crystal, symmetry, case, experimental value, theory, remark, result
orthorhombic-I HfO2, -, -, volume 11.04 Å³/atom (diffraction), MACE-MPA-0 (machine-learned potential), -, volume 12 Å³/atom
LuYO3, P3m1, -, -, MACE-MPA-0+D3(BJ) (machine-learned potential), -, bulk modulus 162 GPa
WSSe, P3m1, -, -, PET-OMAD-S+D3(BJ) (machine-learned potential), -, energy relative to the P-6m2 order with 30% unlike pairs -3.884 meV/atom
γ-Ta5Si3, -, -, -, DFT-r2SCAN, doubtful: it includes the strain energy of another functional's geometry, energy relative to the Fmmm structure 125.9 meV/atom
HfSn2S5Se, P3m1, -, -, optB88-vdW, -, mean electron effective mass 0.49 m_e
SiO2, P6522, -0.75% uniaxial strain parallel to [0001], "unstrained SiO2 (P42/mnm): optical gap 8.75 eV (single crystal, 290 K, optical absorption threshold)", DFT-HSE06, -, calculated smallest direct gap 7.497 eV
MoSi2C3, Imm2, -0.75% uniaxial strain parallel to [100], -, DFT-PBE, -, lattice constant a 3.030 Å; lattice constant b 9.661 Å; lattice constant c 4.642 Å; density 4.598 g/cm³; mean distance to the nearest neighbour 1.912 Å; shortest distance from Si to its first shell of neighbours 1.883 Å
SnSi7, Amm2, on the lattice of GeSi7, -, DFT-PBEsol, -, bulk modulus 107 GPa
PbGe7, P3m1, -, -, rSCAN, doubtful: it includes the strain energy of another functional's geometry, formation energy 0.1 eV/atom
Cd2Ge, Fm-3m, -, -, PET-OMat-S (machine-learned potential), -, elastic constant C11 37.23 GPa; elastic constant C12 42.53 GPa; elastic constant C44 -10.17 GPa
NaLiTa2S6, R32, at 10 GPa, -, DFT-PBE, -, calculated band gap 0.0 eV
IrPdGe, P4/nmm, -, -, DFT (LDA), -, volume 15 Å³/atom
ordered WSe1.5Te0.5, P-6m2, P3m1 atomic arrangement with 9% mixed pairs, -, PBE+D3(BJ), -, volume 21 Å³/atom
rutile SnO2, P42/mnm, (110)-plane biaxial strain: +1.5%, -, PET-MAD-S 1.6+D3(BJ) (machine-learned potential), -, "energy relative to the unstrained cell 8.536 meV/atom; mean in-plane stress, positive in tension 7.448 GPa"
EuNdCo17, R3m, -, -, PBE+U, -, volume 13 Å³/atom
Ta2O5, Cmmm, +2.25% biaxial strain in the (001) plane, "unstrained Ta2O5 (Amm2): band gap 4.0 eV (powder, diffuse reflectance)", GW (G0W0@PBE), -, calculated band gap 3.3 eV
VMoN2, P-3m1, -, -, vdW-DF-cx, -, density of states within about 0.2 eV of the Fermi level 0.485 states/eV per atom; mean Fermi velocity 4.860 10⁵ m/s
Cs3La3Si2Cl4, Cc, -, -, DFT-PBE, -, density 3.577 g/cm³; mean distance to the nearest neighbour 3.072 Å; lattice constant a 9.325 Å; lattice constant b 13.78 Å; lattice constant c 15.02 Å; β of the conventional cell 102.8 °
Hf2TiWSi8, C222, +3.38% shear deformation between [001] and [100], -, DFT-PBE, -, calculated band gap 0.0 eV
ordered Hf0.5Zr0.5O2, Pmmn, (001)-plane biaxial strain: +1.6%, -, PET-OMat-S (machine-learned potential), -, "energy relative to the unstrained cell 9.777 meV/atom; mean in-plane stress, positive in tension 8.343 GPa"
TaNbMo2Ir4Si4, Pm, -, -, DFT-PBEsol, -, lattice constant a 6.305 Å; lattice constant b 3.798 Å; lattice constant c 7.175 Å; density 13.02 g/cm³; mean distance to the nearest neighbour 2.440 Å; β of the conventional cell 90.06 °
ordered AlAs0.5Sb0.5, R3m, +1% uniaxial strain parallel to [11-20], -, DFT-PBEsol, -, calculated smallest direct gap 0.260 eV
NaOH, R3m, +2.25% shear deformation between [0001] and [11-20], -, AM05, -, mean electron effective mass 0.44 m_e
TaWMoN3, Amm2, -, -, revTPSS, -, density of states within about 0.2 eV of the Fermi level 0.461 states/eV per atom